First-principles data

crystal; symmetry; case; functional; electron work function [eV]; measured
delta-WN; #187; (11-20)-oriented surface, 10.0 Å film; DFT (PBE); 4.5; WN (phase not stated): work function = 5 eV
orthorhombic VNbS4 (vanadium niobium sulfide); #65; (010)-oriented surface, 16.6 Å film; DFT-LDA; 5.6; -
C49 HfSi2; Cmcm; (100) surface, 5.5 Å film; r2SCAN meta-GGA; 4.6; HfSi2 (Cmcm): work function = 4.51 eV (298 K)
SrMgScCd intermetallic; -; (110)-cut slab, about 8 Å thick, with Ca for the outermost Sr; DFT-LDA; 3.5; -
tetragonal Ti2CN; #123; (110)-oriented surface, 4.2 Å film; PW91; 3.1; -
SbTaSe4; -; isolated sheet; DFT (PBE); 5.5; -
bcc Mo; -; (110)-oriented surface, 4.5 Å film; r2SCAN meta-GGA; 4.4; work function = 4.95 eV ((110) face)
cubic GeNiSi; #216; (110)-oriented surface, 4.0 Å film; DFT (PBE); 4.6; -
hexagonal ZrMoN2 (zirconium molybdenum nitride); #187; (11-20)-oriented surface, 5.5 Å film; revPBE; 2.8; -
monoclinic Hf4AuZn intermetallic; #12; (100)-oriented surface, 11.4 Å film; DFT (PBEsol); 4.1; -
trigonal ordered Ge1.5Si1.5C; #156; (11-20)-oriented surface, 6.7 Å film; DFT (PBE); 4.3; -
trigonal TiCrSb2 (titanium chromium antimonide); #164; (10-10)-oriented surface, 10.5 Å film; DFT (PBEsol); 4.8; -
NaZnSb; -; (100) film, about 11 Å thick, with K for the outermost Na; DFT (PBEsol); 2.9; -
B2 NiAl; Pm-3m; (110) surface, 10.2 Å film; DFT (PBE); 4.8; work function = 4.81 eV (CsCl structure (B2), (110) face, photoemission low-energy cutoff)
trigonal TiNi2Al3 intermetallic; #164; (10-10)-oriented surface, 7.2 Å film; r²SCAN+rVV10; 4.3; -
gamma-TiCu; -; (001)-oriented surface, 5.9 Å film; DFT (PBE); 4.1; -
D022 NbPd3; -; (100)-oriented surface, 3.9 Å film; DFT (PBE); 4.8; -
cubic MgTiAgTl intermetallic; #216; (110)-oriented surface, 4.8 Å film; r2SCAN meta-GGA; 4.0; -
cubic LiRuGa2 intermetallic; #225; (110)-oriented surface, 10.7 Å film; DFT (PBE); 4.2; -
rock-salt ZrC; -; (001)-oriented surface, 4.7 Å film; DFT (PBE); 3.1; ZrC (Fm-3m): work function = 3.8 eV
Zr2CSn MAX phase; -; (11-20)-oriented surface, 8.4 Å film; DFT (PBE); 3.5; -
rhombohedral RuCuAl4 intermetallic; #166; (11-20)-oriented surface, 6.1 Å film; DFT (PBE); 4.4; -
fcc Al; -; (110)-oriented surface, 14.2 Å film; vdW-DF-cx; 3.9; work function = 4.28 eV (fcc, (110) face)
fluorite-type NiSi2; -; (111)-oriented surface, 12.4 Å film; rev-vdW-DF2; 4.8; NiSi2 (Fm-3m): work function = 5.03 eV